ordered Mg0.25Cd0.25Hg0.5Te0.375Se0.625 (#107) / PET-OMat-S (machine-learned potential) / incompressibility 48 GPa
Ta4RhCo (#124) / PET-OMat-S (machine-learned potential) / incompressibility 217 GPa
copper gallium telluride (CuGaTe2) (#156) / DFT (r2SCAN) / incompressibility 51 GPa [expt.: CuGaTe2 (I-42d): bulk modulus 51.5 GPa (from speeds of sound)]
Bi4Sb2Se4Te5 (#8) / SevenNet-0+D3(BJ) (machine-learned potential) / incompressibility 38 GPa
WRhPt (#107) / DFT (PBEsol) / incompressibility 293 GPa
Tl2HfCl4Br2 (C2/m) / DFT (PBEsol) / incompressibility 13 GPa
Cs2HfCl5I (#107) / DFT (r2SCAN) / incompressibility 11 GPa
Ca2MoO5 (C2) / PET-OMAD-S (machine-learned potential) / incompressibility 79 GPa
ZrHf3TaCo (#44) / SevenNet-0 (machine-learned potential) / incompressibility 122 GPa
LaCe2Sn3Bi6 (#12) / DFT (r2SCAN) / incompressibility 57 GPa
SrYAgSTe2 (Cmcm) / DFT (PBEsol) / incompressibility 50 GPa
Mg3InO (#221) / DFT (PBEsol) / incompressibility 70 GPa
HfNb2Te6 (C2/m) / rVV10 / incompressibility 36 GPa
CoPt5 (P4/mmm) / SevenNet-0 (machine-learned potential) / incompressibility 212 GPa
MnAlSi (#129) / DFT (r2SCAN) (remark: doubtful) / incompressibility 134 GPa
Ca3PdNi (P21/m) / PET-OMat-S (machine-learned potential) / incompressibility 37 GPa
Fe6CoPd3Ni2 (P4mm) / DFT (r2SCAN) / incompressibility 182 GPa
SrLa4Se5 (I4/mmm) / PET-OMat-S (machine-learned potential) / incompressibility 61 GPa
SnZrPtSTe4Se (#8) / DFT (r2SCAN) / incompressibility 23 GPa
HfZrTaWSi2 (#31) / MACE-MPA-0 (machine-learned potential) / incompressibility 196 GPa
Zr2VCu3 (#166) / hybrid DFT (HSE06) / incompressibility 105 GPa
In4Ga2PAs5 (Pm) / DFT (PBEsol) / incompressibility 61 GPa
ScHf2NiCu2Al3 (#38) / MACE-MPA-0 (machine-learned potential) / incompressibility 114 GPa
LaCo2Ga5 (#71) / DFT (PBEsol) / incompressibility 101 GPa
Lu6IrO12 (#148) / MACE-MPA-0+D3(BJ) (machine-learned potential) / incompressibility 158 GPa
Cu4Al3 (#146) / EAM (force field) / incompressibility 94 GPa
MgInBi (#216) / PET-OMAD-S (machine-learned potential) / incompressibility 35 GPa
ordered PbSn2S1.5Se1.5 (#164) / DFT (PBEsol) / incompressibility 58 GPa
FeCoPd2P2 (#115) / MACE-MPA-0 (machine-learned potential) / incompressibility 170 GPa
La3In2Ga2 (C2/m) / PET-OMat-S (machine-learned potential) / incompressibility 48 GPa
Ta5Ti2C7 (R-3m) / PET-OMat-S (machine-learned potential) / incompressibility 297 GPa
IrCu8 (#139) / PET-OMAD-S (machine-learned potential) / incompressibility 169 GPa